Computed values

Q: What does PET-MAD-S 1.6 (machine-learned potential) give for KAsF4 [C2] (+0.75% biaxial strain in the (001) plane)?
A: The atomic volume is 17.1 Å^3/atom.

Task: estimate the MEAM (force field) result for NiMn₂Cr [No. 225] (+3.6% biaxial strain in the (001) plane).
Answer: atomic volume 12.2 Å^3/atom

Q: What does PET-MAD-S 1.6 (machine-learned potential) give for PdTi [No. 129]?
A: The atomic volume is 15.7 Å^3/atom.
Experiment gives PdTi (Pm-3m) a volume of 16.08 Å³/atom (diffraction).

Q: What does PBEsol give for Cs₂SiClBr₅ [No. 107]?
A: The atomic volume is 32.5 Å^3/atom.

Q: What does HSE06 give for NaO (disodium peroxide) [No. 187]?
A: The atomic volume is 12.7 Å^3/atom.
In the lab, NaO (P-62m) shows a volume of 12.40 Å³/atom (diffraction).

Task: estimate the PET-OMat-S (machine-learned potential) result for ZnRh₃Ag₂ [No. 123].
Answer: atomic volume 15.2 Å^3/atom

Task: estimate the PET-OMAD-S (machine-learned potential) result for SrBa₂SeO₆ [No. 225].
Answer: atomic volume 14.5 Å^3/atom

Q: What does HSE06 give for α-Zn2V2O7 [C2/c] (-0.5% uniaxial strain along [001])?
A: The atomic volume is 13.4 Å^3/atom.
When unstrained Zn2V2O7 (C2/m) is measured, the volume is 12.71 Å³/atom (diffraction).

Q: What does optPBE-vdW give for BiZrMg [No. 129]?
A: The atomic volume is 24.8 Å^3/atom.

Q: What does PET-MAD-S 1.6 (machine-learned potential) give for AgAsSe [No. 164]?
A: The atomic volume is 26.0 Å^3/atom.

Q: What does PET-OMAD-S (machine-learned potential) give for ordered Mg₀.₅Hg₀.₅Se₀.₇₅Te₀.₂₅ [No. 160]?
A: The atomic volume is 29.1 Å^3/atom.

Task: estimate the r2SCAN result for hexagonal niobium diboride.
Answer: atomic volume 9.2 Å^3/atom

Task: estimate the HSE03 result for In₃Pd₂ [No. 164] (-1.6% biaxial strain in the (0001) plane).
Answer: atomic volume 19.8 Å^3/atom

Q: What does SevenNet-0 (machine-learned potential) give for BaAsBS₄ [No. 12]?
A: The atomic volume is 26.1 Å^3/atom.

Q: What does PBEsol give for Mo3Ir [Pm-3n] (at 2.5 GPa)?
A: The atomic volume is 14.9 Å^3/atom.

Q: What does PBEsol give for ordered In₀.₅Al₀.₅N [No. 160] (+3% biaxial strain in the (10-10) plane)?
A: The atomic volume is 13.3 Å^3/atom.

Task: estimate the PET-OMat-S (machine-learned potential) result for Hg6SeTe5 [P-4m2].
Answer: atomic volume 35.9 Å^3/atom

Q: What does HSE06 give for CV₂ [No. 164] (-2.4% uniaxial strain along [11-20])?
A: The atomic volume is 10.4 Å^3/atom.
As measured, unstrained CV2 (Pbcn) has a volume of 10.99 Å³/atom (diffraction).

Task: estimate the r2SCAN result for Al₂CuAgTe₄ [No. 82].
Answer: atomic volume 29.0 Å^3/atom

Q: What does EAM (force field) give for Ag₃CuTi₂ [No. 187] (+0.75% biaxial strain in the (11-20) plane)?
A: The atomic volume is 17.1 Å^3/atom.

Task: estimate the PBEsol result for NiPtMo₂ [No. 47].
Answer: atomic volume 13.9 Å^3/atom

Q: What does r2SCAN give for NbSi₅Mo₂Ru₄ [No. 139]?
A: The atomic volume is 13.4 Å^3/atom.

Q: What does rVV10 give for HRhS₂ [No. 31] (-1% biaxial strain in the (010) plane)?
A: The atomic volume is 16.2 Å^3/atom.

Task: estimate the HSE12 result for Ti2CSi [P63/mmc].
Answer: atomic volume 12.6 Å^3/atom